First-principles data

crystal  symmetry  case  method  remark  result  experiment
rock-salt AgF  -  -  B3LYP  -  formation energy -1.2 eV/atom  formation enthalpy -48.5 kcal/mol (NaCl type, 298 K)
Cs2CdSn3Se8  P212121  on the r2SCAN+rVV10 structure  B3LYP  it relaxed far from the starting structure  calculated least direct gap 2.30 eV  band gap 2.16 eV (orthorhombic)
stannite-type Cu$_2$CdSnSe$_4$  -  -  SCAN  -  volume 24 Å³/atom  volume 24.26 Å³/atom (diffraction)
Y3Fe5O12  Ia-3d  -  B3LYP  -  lattice constant a 12.469 Å  a = 12.376 Å
CuSO4  Pnma  -  HSE06+D3  -  lattice constant a 8.364 Å; lattice constant b 6.660 Å; lattice constant c 4.840 Å  a = 8.396, b = 6.676, c = 4.827 Å (100 K, diffraction, on the paper's own axes)
DyFeO3  Pnma  -  GGA-PBEsol  in its own antiferromagnetic order; 4f moments left out  magnetic moment 0.0 μB/atom  -
FeGa3  P42/mnm  -  rVV10  -  lattice constant a 6.314 Å; lattice constant c 6.628 Å  a = 6.253, c = 6.546 Å (1.5 K, neutron powder diffraction)
CaFeSi$_2$O$_6$  C2/c  r2SCAN+U relaxed structure  HSE  on the structure from r²SCAN+U  electronic permittivity 3.00  -